Simulation summary

We ran r²SCAN+SOC on trigonal Al8 Hf1 Zr3 (P3m1) and found that its average volume per atom is 17 Å³ per atom.
When unstrained TaSe2 (P63/mmc) is measured, the band gap is 0 eV (a metal, no gap). We ran HISS on TaSe2 (R-3m) (+1% biaxial strain in the (0001) plane) and found that its computed energy gap is 0.0 eV.